[DFT-r2SCAN] GaV4Te4Se4 (F-43m, #216): average partial charge on gallium by Bader partitioning = 0.63 e, average partial charge on vanadium by Bader partitioning = 1.26 e, average partial charge on tellurium by Bader partitioning = -0.59 e, average partial charge on selenium by Bader partitioning = -0.83 e
[DFT-r2SCAN] Sc6MnSb2 (P-62m, #189): volume per atom = 22.9 Å3/atom
[DFT-r2SCAN] MgPt (P4/mmm, #123): imaginary part of the interband dielectric function at 3 eV = 7.5, imaginary part of the interband dielectric function at 5 eV = 4.8
[DFT-r2SCAN] KCuF6 (R-3m, #166): magnitude of the Cu quadrupole coupling constant = 0.781 MHz, position of the highest-frequency peak in the copper NQR spectrum = 0.391 MHz, principal component of the electric field gradient at the fluorine site = 30.9 ×10²¹ V/m², ηQ(F) = 0.03
[DFT-r2SCAN] Pd4Te (Fdd2, #43): resistivity–mean free path product along the worst axis = 18.5 ×10⁻¹⁶ Ω m²
[DFT-HSE06] Dy2O2Te (I4/mmm, #139) (remark: 4f levels left out): theoretical smallest direct band-gap energy Eg,dir = 2.96 eV, theoretical Eg^SOC = 1.65 eV, theoretical lowest direct energy gap with spin–orbit effects = 2.68 eV
[DFT-r2SCAN] Li3BN2 (I41/amd, #141): volume per atom = 9.2 Å3/atom [experiment: Li3BN2 (P42/mnm): volume = 9.45 Å³/atom (diffraction)]
[DFT-r2SCAN] Hf8C3N4 (C2/m, #12): perceptual lightness L* = 77, CIELAB a* = -2, colour coordinate b* = 12, chroma (C*ab) = 12
[DFT-r2SCAN] TiCu5 (Cmmm, #65): ratio of absorption cross-section to particle volume for a small sphere suspended in water at wavelengths of 400 to 700 nm = 8.5 μm²/μm³, ratio of absorption cross-section to particle volume for a small sphere suspended in water at wavelengths of 700 to 1350 nm = 5.9 μm²/μm³
[DFT-r2SCAN] MgIn2Ga4 (Cmmm, #65): plasma frequency ωp = 8.33 eV, rms band velocity at the Fermi level = 12.3 ×10⁵ m/s, ρ·λ = 9.21 ×10⁻¹⁶ Ω m², ωp,min = 7.12 eV, plasma frequency along the direction where it is highest = 8.91 eV, electrical resistivity times electron mean free path (ρ·λ) for transport along the best axis = 8.21 ×10⁻¹⁶ Ω m²
[DFT-r2SCAN] ScPdZn3 (Pm-3m, #221): unscreened Drude plasma frequency ħω_p = 3.08 eV, lowest plasmon energy ħω_pl = 12.72 eV, −ε1/ε2 at 633 nm = 0.91, absorptance averaged over the solar spectrum in the opaque limit = 35 %, daylight transmittance of a 10 nm film = 41 %, average interband ε₂ between 800 and 2500 nm = 56
[DFT-r2SCAN] Dy3Ni13B2 (P6/mmm): partial DOS of Dy 5d states at EF per eV and Dy atom = 0.27, partial DOS of Ni 3d states at EF per eV and Ni atom = 0.52, partial DOS of B 2p states at EF per eV and B atom = 0.18
[DFT-r2SCAN] Nb3Ge2 (P4/mbm, #127): Nb 4d orbital occupancy per atom = 4.3, niobium 4d band centre (filled states only, Fermi level at zero) = -2.67 eV, Ge 4s orbital occupancy per atom = 1.2, germanium 4s band centre (filled states only, Fermi level at zero) = -10.07 eV, Ge 4p orbital occupancy per atom = 2.8, germanium 4p band centre (filled states only, Fermi level at zero) = -4.15 eV
[r²SCAN+rVV10] HfTa2Se6 (C2/m, #12): first-neighbor distance r(Ta–Se) = 2.57 angstrom, first-neighbor distance r(Hf–Se) = 2.64 angstrom
[r²SCAN+rVV10] NH4AlF4 (P42/mbc, #135): formation energy = -2.18 eV per atom
[DFT-r2SCAN] Y2CoIrGa4 (Amm2, #38): plasma frequency ωp = 2.53 eV, rms band velocity at the Fermi level = 2.51 ×10⁵ m/s, ρ·λ = 21.4 ×10⁻¹⁶ Ω m², ωp,min = 2.25 eV, plasma frequency along the direction where it is highest = 2.79 eV, electrical resistivity times electron mean free path (ρ·λ) for transport along the best axis = 19.3 ×10⁻¹⁶ Ω m²
[r²SCAN+rVV10] C18H12Cl2MnN6 (P-1): average volume of manganese atoms by Bader partitioning = 12.8 Å^3, average volume of carbon atoms by Bader partitioning = 9.7 Å^3, average volume of nitrogen atoms by Bader partitioning = 15.0 Å^3, average volume of hydrogen atoms by Bader partitioning = 6.3 Å^3, average volume of chlorine atoms by Bader partitioning = 36.7 Å^3
[DFT-r2SCAN] SrPdGaSi2 (I-4m2, #119): perceptual lightness L* = 75, CIELAB a* = -1, colour coordinate b* = -2, chroma (C*ab) = 2
[DFT-r2SCAN] Ca2Mg3Au2 (C2/m): formation energy = -0.58 eV per atom
[DFT-r2SCAN] Zr3MnSi2 (Pnma, #62): formation energy = -0.67 eV per atom
[DFT-r2SCAN] YAl (Pbcm, #57): partial DOS of Y 4d states at EF per eV and Y atom = 0.83, partial DOS of Al 3p states at EF per eV and Al atom = 0.21
[r²SCAN+rVV10] Ag2HgGeTeSe3 (Cm): selenium 4p band centre (filled states only, Fermi level at zero) = -3.19 eV
[r²SCAN+U+rVV10] NiTc2O8 (C2/m, #12): first-neighbor distance r(Tc–O) = 1.67 angstrom, first-neighbor distance r(Ni–O) = 1.96 angstrom
[DFT-r2SCAN] MgMnPt2 (P4/mmm, #123): ε1 at 633 nm = -4.6, dielectric loss factor ε″ at 633 nm wavelength = 16
[DFT-r2SCAN] Y2NiIn3 (Pmm2): optical reflectivity R at 450 nm = 45 %, optical reflectivity R at 550 nm = 50 %, optical reflectivity R at 633 nm = 54 %, optical reflectivity R at 650 nm = 55 %
[r²SCAN+U] CoMn2Fe3(PO4)6 (P1, #1): magnetization = 0.027 T
[DFT-r2SCAN] Sc3O3Se (R-3, #148): Sc 3d orbital occupancy per atom = 1.3, scandium 3d band centre (filled states only, valence band top at zero) = -4.96 eV, O 2p orbital occupancy per atom = 5.0, oxygen 2p band centre (filled states only, valence band top at zero) = -5.84 eV, Se 4p orbital occupancy per atom = 4.8, selenium 4p band centre (filled states only, valence band top at zero) = -3.95 eV
[r²SCAN+rVV10] Fr2RbTlBr6 (Fm-3m, #225): Rb 4p orbital occupancy per atom = 6.0, rubidium 4p band centre (filled states only, valence band top at zero) = -8.93 eV, Tl 6s orbital occupancy per atom = 1.1, thallium 6s band centre (filled states only, valence band top at zero) = -5.49 eV, Tl 6p orbital occupancy per atom = 1.4, Br 4p orbital occupancy per atom = 5.5
[r²SCAN+rVV10 shifted to the HSE06 gap] KTlZnBr4 (P21/m, #11): n∞ = 1.90, high-frequency dielectric constant = 3.61, n(589 nm) = 1.95, long-wavelength birefringence = 0.055, birefringence at 589 nm = 0.063, Abbe value = 24
[DFT-r2SCAN] Ba6Ag5Sn (Immm, #71): compression modulus = 25 GPa
[DFT-r2SCAN] Tl2Ba4Cu2HgO10 (I4/mmm): single-crystal elastic constant C11 = 137 GPa, single-crystal elastic constant C12 = 50.9 GPa, single-crystal elastic constant C13 = 48.2 GPa, single-crystal elastic constant C33 = 120 GPa, single-crystal elastic constant C44 = 18.5 GPa, single-crystal elastic constant C66 = 46.9 GPa
[r²SCAN shifted to the HSE06 gap] Cs2OsF6 (I4/mmm, #139): theoretical absorption edge offset above Eg = 1.44 eV, energy at which direct absorption first reaches 10 per micrometre = 7.00 eV, direct optical absorption coefficient α at λ = 589 nm = 0.00 per μm, ideal solar cell efficiency for a 0.5 μm thick absorber with direct absorption only = 0.2 %